{"formula": "Cd2As3Cl", "sg": "C2/c", "xc": "HSE", "computed band gap E_g [eV]": 1.51}
{"formula": "tetragonal Ca3SiO5", "sg": "#130", "xc": "HSE", "computed band gap E_g [eV]": 5.71}
{"formula": "orthorhombic perovskite BaTiO3", "xc": "HSE", "computed band gap E_g [eV]": 3.65, "measured": "BaTiO3 (tetragonal, P4mm): band gap = 3.3 eV"}
{"formula": "rhombohedral Zr3Cu2As2Te2", "sg": "#166", "xc": "GGA-PBEsol", "computed band gap E_g [eV]": 0.00}
{"formula": "rhombohedral RbGeCl3", "sg": "#160", "xc": "r2SCAN+rVV10", "computed band gap E_g [eV]": 1.62, "measured": "RbGeCl3 (P21/m): optical gap = 3.9 eV (powder, UV-visible absorption edge)"}
{"formula": "chalcopyrite-type ZnSiP2", "xc": "HSE", "computed band gap E_g [eV]": 1.97, "measured": "band gap = 2.15 eV (chalcopyrite, single crystal, 77 K, pseudodirect, lowest of three valence bands, polarized optical absorption)"}
{"formula": "tetragonal ScSb2O4Cl", "sg": "#123", "xc": "HSE", "computed band gap E_g [eV]": 2.00}
{"formula": "Bi2ThO4Se", "sg": "P4/mmm", "xc": "r2SCAN+D4", "computed band gap E_g [eV]": 0.50}
{"formula": "Sr2OI2", "sg": "Ibam", "xc": "HSE", "computed band gap E_g [eV]": 4.43}
{"formula": "Mo9Ge", "sg": "R-3m", "xc": "r²SCAN", "computed band gap E_g [eV]": 0.00}
{"formula": "tetragonal BaPtGe3", "sg": "#107", "xc": "r2SCAN+rVV10", "computed band gap E_g [eV]": 0.00}
{"formula": "tetragonal CuGa5Te8", "sg": "#111", "xc": "HSE", "computed band gap E_g [eV]": 1.00}
{"formula": "orthorhombic Ag2S", "sg": "#63", "xc": "r²SCAN", "computed band gap E_g [eV]": 1.48, "measured": "Ag2S (α): band gap = 1.0 eV (approximate)"}
{"formula": "Ba3ZrTi2O9", "sg": "Cm", "xc": "HSE", "computed band gap E_g [eV]": 3.69}
{"formula": "rhombohedral ordered Ga1.5Al0.5O3", "sg": "#146", "xc": "HSE", "computed band gap E_g [eV]": 5.21, "measured": "Ga1.5Al0.5O3 (alloy, monoclinic beta, C2/m): band gap = 5.15 eV (film, XPS energy loss onset)"}
{"formula": "tetragonal TlPbOBr", "sg": "#129", "xc": "HSE06+D3", "computed band gap E_g [eV]": 1.26}